First-principles data

Bi3Se4 (space group R-3m), -0.8% uniaxial strain along [1-100] | LDA | computed band-gap energy: 0.00 eV
Sn4S2SeTe (space group Pmm2, #25) | TASK (remark: doubtful) | directional harmonic mean hole mass ⟨1/m_h*⟩⁻¹: 0.169 m_0
PbCdSSe (space group R3m) | vdW-DF-C09 | directional harmonic mean hole mass ⟨1/m_h*⟩⁻¹: 0.430 m_0
Ti2Nb2MoN5 (space group Cm) | PBEsol | lattice constant a: 10.21 Å | length of lattice vector b: 2.992 Å | unit-cell parameter c: 7.487 Å | volumetric mass density: 7.510 g/cc | average nearest-neighbor distance ⟨d_NN⟩: 2.105 Å | β (conventional cell): 120.1 deg
WMoSi4 (space group Cmmm, #65), +1.5% (100) biaxial strain | PET-OMAD-S (machine-learned potential) | strain energy per atom: 9.424 meV atom⁻¹ | mean in-plane stress (negative in compression): 7.280 GPa
K2PbBr6 (space group P4/mnc, #128) | PBE | cell volume per atom: 36.3 Å³ per atom
SnGeO4 (space group Cmmm), -0.75% uniaxial strain along [010] | rigid-ion Morse (force field) (remark: without LO-TO splitting) | maximum zone-center phonon frequency (no LO-TO splitting): 927 cm-1
rutile SnO2, -1.6% (001) biaxial strain | r2SCAN | directional harmonic mean hole mass ⟨1/m_h*⟩⁻¹: 1.390 m_0 | strain energy per atom: 6.449 meV atom⁻¹ | mean in-plane stress (negative in compression): -5.446 GPa
cubic YOF (space group F-43m, #216) | GW (G0W0@PBE) | computed smallest valence-to-conduction band gap at the same k-point: 8.043 eV [expt.: YOF (R-3m): band gap 7.2 eV (powder)]
SiSn (space group Pm-3m, #221) | PET-MAD-S 1.6 (machine-learned potential) | K_0: 60 GPa
Ge4SeTe3 (space group C2/m, #12) | PET-MAD-S 1.6 (machine-learned potential) | K_0: 52 GPa
AlVSe4 (space group I-4), +2.4% biaxial strain in the (001) plane, other dimensions held | PBEsol | average nearest-neighbor distance ⟨d_NN⟩: 2.306 Å | minimum distance from Se to its nearest neighbors: 2.284 Å | largest Se–ligand distance in the first coordination shell: 2.416 Å
Sc5In2N7 (space group I4/mmm, #139), -2% (110) biaxial strain | PBE | strain perpendicular to the (110) plane: 1.443 %
Sr2Pb2ZrSnTi2O12 (space group I4mm), -3% biaxial strain in the (110) plane | PBEsol | computed smallest valence-to-conduction band gap at the same k-point: 1.869 eV
Ge8Si7C (space group Cm) | LDA | lattice constant a: 12.59 Å | length of lattice vector b: 3.805 Å | unit-cell parameter c: 13.21 Å | volumetric mass density: 4.212 g/cc | average nearest-neighbor distance ⟨d_NN⟩: 2.265 Å | β (conventional cell): 100.2 deg
Hg3Zn5Se8 (space group Pm, #6), +1% (001) biaxial strain | PET-MAD-S 1.6 (machine-learned potential) | strain energy per atom: 1.512 meV atom⁻¹ | mean in-plane stress (negative in compression): 0.953 GPa